Calculated properties

tetragonal ordered Al$_{0.5}$Ga$_{0.5}$P (space group No. 115) was studied in SCAN, where its volume per atom equals 20.5 Å³ per atom.

Within DFT (PBEsol), MAX-phase Ti$_2$AlN (P = 15 GPa) is found to have a volume per atom of 11.9 Å³ per atom.

α-Ti (space group No. 194) (P = 1.5 GPa) was studied in GFN1-xTB (tight binding), where its volume per atom equals 18.1 Å³ per atom. As measured, Ti (P63/mmc) at ambient pressure has a volume of 17.64 Å³/atom (diffraction).

Within GFN1-xTB (tight binding), hexagonal BN (space group No. 187) (P = 3 GPa) is found to have a volume per atom of 8.2 Å³ per atom. In the lab, BN (F-43m) at ambient pressure shows a volume of 5.91 Å³/atom (diffraction).

Within DFT (r2SCAN), InAuCuSn (space group P3m1) is found to have a volume per atom of 20.4 Å³ per atom.

Within DFT (PBEsol), tetragonal TiHfCN (space group No. 123) is found to have a volume per atom of 10.8 Å³ per atom.

Within RPBE, NaCaF3 (space group Pm-3m) is found to have a volume per atom of 18.0 Å³ per atom.

Within DFT (PBE), α-Hf (P = 4.5 GPa) is found to have a volume per atom of 21.8 Å³ per atom. In the lab, Hf (P63/mmc) at ambient pressure shows a volume of 22.35 Å³/atom (diffraction).

Within DFT-LDA, rhombohedral ordered Sn$_{0.25}$Si$_{0.75}$ (space group No. 160) is found to have a volume per atom of 22.6 Å³ per atom.

Within MACE-MPA-0 (machine-learned potential), Ti3MoAl2N2 (space group P3m1) is found to have a volume per atom of 13.1 Å³ per atom.

rock-salt SrS (space group Fm-3m) was studied in DFT (r2SCAN), where its volume per atom equals 27.6 Å³ per atom. Experimentally, it has a volume of 27.26 Å³/atom (diffraction).

Within DFT (PBE), TiAl3-type InPd$_3$ (space group No. 139) is found to have a volume per atom of 16.4 Å³ per atom.

Within DFT (PBEsol), trigonal Ag-Cu-Al compound AgCuAl (space group No. 156) is found to have a volume per atom of 14.5 Å³ per atom.

zinc-blende GaSb (space group No. 216) was studied in PW91, where its volume per atom equals 29.8 Å³ per atom.

famatinite Cu$_3$SbS$_4$ (space group No. 121) (P = 8 GPa) was studied in DFT (r2SCAN), where its volume per atom equals 17.8 Å³ per atom. Experiment gives Cu3SbS4 (I-42m) at ambient pressure a volume of 19.49 Å³/atom (diffraction).

rhombohedral SrCP$_2$ (space group No. 166) was studied in rev-vdW-DF2, where its volume per atom equals 30.5 Å³ per atom.

rock-salt BaS (space group No. 225) was studied in PET-OMAD-S (machine-learned potential), where its volume per atom equals 31.9 Å³ per atom. Measurements on BaS (Fm-3m) find a volume of 32.58 Å³/atom (diffraction).

trigonal ordered Mg$_{0.5}$Cd$_{0.5}$Se (space group No. 156) was studied in LDA+SOC, where its volume per atom equals 26.4 Å³ per atom.

tetragonal WSiC$_2$ (space group No. 115) was studied in DFT (r2SCAN), where its volume per atom equals 11.8 Å³ per atom.

fluorite-type AuIn$_2$ (-0.5% [001] uniaxial strain) was studied in PBE+D3(BJ), where its volume per atom equals 23.8 Å³ per atom. In experiments on unstrained AuIn2 (Fm-3m), the volume is 22.91 Å³/atom (diffraction).

6H-SiC (space group P63mc) (+0.8% biaxial strain in the (11-20) plane) was studied in MEAM (force field), where its volume per atom equals 10.5 Å³ per atom. When unstrained SiC (6-layer polytype, P63mc) is measured, the volume is 10.36 Å³/atom (diffraction).

Within PW91, zinc-blende InP (space group F-43m) (-1% biaxial strain in the (111) plane) is found to have a volume per atom of 25.9 Å³ per atom. Experimentally, unstrained InP (F-43m) has a volume of 25.41 Å³/atom (diffraction).

Within DFT (PBEsol), antifluorite K$_2$S (+3% [111] uniaxial strain) is found to have a volume per atom of 33.4 Å³ per atom. In experiments on unstrained K2S (Fm-3m), the volume is 33.65 Å³/atom (diffraction).

rock-salt SrTe was studied in DFT (PBEsol), where its volume per atom equals 36.0 Å³ per atom.